Simulation summary

Al2RuFeO6 (space group R3) (+1.5% biaxial strain in the (0001) plane) was studied in DFT (PBEsol) (remark: doubtful), where its lattice parameter a equals 5.006 Å, its c lattice constant equals 13.15 Å, its mass density equals 5.356 g/cc, its mean nearest-neighbor separation equals 1.906 Å, its d_min(O–first shell) equals 1.868 Å and its distance from O to its farthest first-shell neighbor equals 2.111 Å.

SrYGaO4 (space group I4mm) was studied in DFT (PBE), where its mean atomic volume equals 12.9 Å³/atom.

Within PET-OMat-S (machine-learned potential), FeS (space group P63/mmc) is found to have a formation energy per atom of -0.25 eV atom⁻¹. When FeS (phase not stated) is measured, the formation enthalpy is -96.2 kJ/mol (298 K).

ordered CdSe0.5Te0.5 (space group P3m1) was studied in PBE+D3(BJ), where its calculated direct band gap equals 0.201 eV.

ZnInAlO4 (space group Imma) (-3% uniaxial strain along [010]) was studied in DFT (r2SCAN), where its E_strain equals 6.742 meV per atom and its uniaxial stress (tension positive) equals -6.548 GPa.

An isolated sheet of CoI2 (on the lattice of FeI2) was studied in DFT (r2SCAN) (remark: doubtful), where its electron affinity equals 4.96 eV.

Within DFT (PBE), HfWO5 (space group Amm2) (on the lattice of TiWO5) is found to have a mean nearest-neighbor separation of 1.882 Å and a ⟨d⟩ from the Hf site to its 5 NNs of 1.987 Å.

Within DFT (PBE), Hg3SSeTe (space group P3m1) (remark: doubtful: the k-mesh, or the interpolation on it, may be too coarse) is found to have a speed of sound (shear waves, polycrystal) of 1.237 km/s and a θD^el of 131.6 K.

NbPtS4 (space group P-3m1) was studied in r²SCAN+rVV10, where its density of states within about 0.2 eV of the Fermi energy equals 0.364 states/eV per atom.

Within TPSS, ordered Sn0.5Si0.5S2 (space group P2) (remark: doubtful) is found to have a directionally averaged hole effective mass (harmonic mean) of 1.470 m_0.

Within MACE-MPA-0 (machine-learned potential), Mo2Ru3Ag3 (space group Amm2) is found to have a compression modulus of 153 GPa.

SnSi2 (space group P6/mmm) was studied in MS2, where its calculated Eg equals 0.00 eV.

Within PET-OMat-S (machine-learned potential), Cd6S3Se2Te (space group Cm) is found to have a lowest zone-center optical phonon frequency (negative if imaginary) of 30.43 1/cm.

Within DFT (PBE), ZrSi5N8 (space group I-4) is found to have a conduction-band effective mass of 0.44 m_0.

Within DFT (r2SCAN), TaNb5C6 (space group P-6) (-1% biaxial strain in the (0001) plane) is found to have a lattice parameter a of 5.258 Å, a c lattice constant of 6.050 Å, a mass density of 8.225 g/cc, a mean nearest-neighbor separation of 2.162 Å, a d_min(Nb–first shell) of 2.144 Å and a distance from Nb to its farthest first-shell neighbor of 2.209 Å.

Within DFT (PBEsol), TiTaCo8Cu2 (space group R3m) is found to have a net magnetization of 0.51 μ_B/atom.

Sc2Ni2Sn (space group P4/mbm) (+1.5% uniaxial strain along [001]) was studied in DFT (PBE), where its mean atomic volume equals 17.3 Å³/atom. As measured, unstrained Sc2Ni2Sn (P4/mbm) has a volume of 17.00 Å³/atom (diffraction).

Within AM05, Li2TaNbO6 (space group R3) is found to have a mean atomic volume of 10.7 Å³/atom.

Within SevenNet-0 (machine-learned potential), Sr2ZrHfO6 (space group C2/m) is found to have a formation energy per atom of -3.35 eV atom⁻¹.

Within PET-OMat-S+D3(BJ) (machine-learned potential), ordered WSe1.5Te0.5 (space group P21/m) (remark: without LO-TO splitting) is found to have a highest optical phonon frequency at Γ of 292 1/cm.

Within DFT (PBE), TiSiO4 (space group Cmmm) (-0.75% uniaxial strain along [100]) (remark: without LO-TO splitting) is found to have a highest optical phonon frequency at Γ of 832 1/cm.

Within hybrid DFT (HSE06), K2NiF4-type Ba2ZrO4 is found to have a calculated direct band gap of 4.807 eV.

CdI2-type VCl2 was studied in PET-OMat-S+D3(BJ) (machine-learned potential) (remark: not the ground state), where its mean atomic volume equals 20.8 Å³/atom.

Within MACE-MPA-0 (machine-learned potential), HfSnSi2O8 (space group I-4m2) (-3.6% biaxial strain in the (001) plane) is found to have an E_strain of 34.58 meV per atom and an average in-plane stress (tensile positive) of -15.16 GPa.

PrNi2Sb2 (space group I4/mmm) was studied in PBE+U (remark: not the ground state; doubtful: the cell isn't fully relaxed), where its mean atomic volume equals 20.4 Å³/atom.

Within DFT-LDA, a sheet of BiSbGa2Te6 is found to have a conduction-band effective mass of 0.19 m_0.

MgHg3Ge2Se8 (space group C2) (+0.8% biaxial strain in the (001) plane) was studied in DFT (PBE), where its mean atomic volume equals 28.3 Å³/atom.

Within HSE06@PBE, Ba2ZrSnO6 (space group Fm-3m) (-1% biaxial strain in the (001) plane) is found to have a calculated direct band gap of 5.754 eV. When unstrained BaZr0.5Sn0.5O3 (alloy, Pm-3m) is measured, the band gap is 4.2 eV (UV-vis diffuse reflectance at room temperature).

ilmenite-type CaSnO3 was studied in MS2, where its calculated direct band gap equals 3.683 eV.

Within PBEsol+D3(BJ), CaSnPb2 (space group P4/mmm) (remark: doubtful) is found to have an average Fermi velocity of 5.483 10⁵ m/s.

Within PET-OMAD-S (machine-learned potential), Au4InAg (space group R3) is found to have a c44 of 29.41 GPa.

HfZrTiN3 (space group P-6m2) (+1% biaxial strain in the (0001) plane, other dimensions held) was studied in DFT (PBE), where its density of states within about 0.4 eV of the Fermi energy equals 0.302 states/eV per atom, its E_strain equals 4.186 meV per atom and its average in-plane stress (tensile positive) equals 6.157 GPa.